First-principles data

Task: estimate the DFT (r2SCAN) result for La4Zn3 (R-3).
Answer: density of states within about 0.4 eV of the Fermi level 1.064 states/eV per atom, shear modulus (Hill average) 14.16 GPa, Young's modulus (Hill average) 38.31 GPa, elastic constant C11 66.78 GPa, elastic constant C12 32.64 GPa and elastic constant C13 30.01 GPa

Q: What does rev-vdW-DF2 give for Al2SeSCl2 (Pm) (+1.2% uniaxial strain along [010])?
A: The mean electron mass is 0.32 m_e.

Q: What does HSE06+D3(BJ) give for CH6N3O4Re (P-1) (at 6 GPa)?
A: The calculated smallest direct gap is 4.377 eV and the median energy of the optical transitions is 9.439 eV.

Task: estimate the DFT (r2SCAN) result for Nb4WCr3N4 (Amm2) (-0.5% uniaxial strain along [100]).
Answer: longest distance from N to its first shell of neighbours 2.347 Å and mean transverse strain 0.136 %

Q: What does MACE-MPA-0 (machine-learned potential) give for gamma-magnesium hydride (Pbcn) (-1.6% uniaxial strain along [010])?
A: The volume is 10 Å³/atom.
In experiments on unstrained MgH2 (P42/mnm), the volume is 10.27 Å³/atom (diffraction).

Task: estimate the rev-vdW-DF2 result for Hf2TaS2Se4 (P3m1) (+1.6% uniaxial strain along [0001], other dimensions held).
Answer: density of states within about 0.2 eV of the Fermi level 0.321 states/eV per atom, energy relative to the unstrained cell 0.600 meV/atom and uniaxial stress, positive in tension 0.620 GPa

Q: What does hybrid DFT (HSE06) give for GeSiO3 (P2/c)?
A: The calculated smallest direct gap is 4.522 eV and the hole mass (harmonic mean over directions) is 3.488 m_e.

Task: estimate the WC result for Nb2SiC (P63/mmc) (+2% biaxial strain in the (0001) plane, other dimensions held).
Answer: calculated band gap 0.0 eV

Task: estimate the rev-vdW-DF2 result for W2HfS2Se2Te2 (P3m1).
Answer: density of states within about 0.2 eV of the Fermi level 0.363 states/eV per atom

Task: estimate the MACE-MPA-0 (machine-learned potential) result for NaNdTa2O6 (Fm-3m).
Answer: longitudinal speed of sound in a polycrystal 5.983 km/s, transverse speed of sound in a polycrystal 2.786 km/s and elastic Debye temperature 397.8 K

Task: estimate the DFT (r2SCAN) result for Ta2Co9Ni (P4/mmm).
Answer: density of states within about 0.4 eV of the Fermi level 0.701 states/eV per atom, spin polarisation near the Fermi level -72.49 %, shear modulus (Hill average) 105.0 GPa, Young's modulus (Hill average) 272.5 GPa, elastic constant C11 316.9 GPa and elastic constant C12 196.1 GPa

Q: What does PBEsol+SOC give for SrReF6 (R-3m)?
A: The largest spin moment on one atom is 2.366 μB and the largest orbital moment on one atom, in size is 0.112 μB.

Task: estimate the DFT (PBEsol) result for Al3SbAs2 (P-3m1) (remark: without LO-TO splitting).
Answer: top optical phonon 310 cm-1

Q: What does hybrid DFT (HSE06) give for Zn7Sn (Fm-3m)?
A: The calculated band gap is 0.0 eV.

Task: estimate the DFT (PBEsol) result for Cu6MoO8 (Pm-3) (-3.6% uniaxial strain along [110]).
Answer: volume 11 Å³/atom

Q: What does DFT (PBEsol) give for Ba2Ag2ZnO2Se2 (I4/mmm)?
A: The mean electron mass is 0.10 m_e.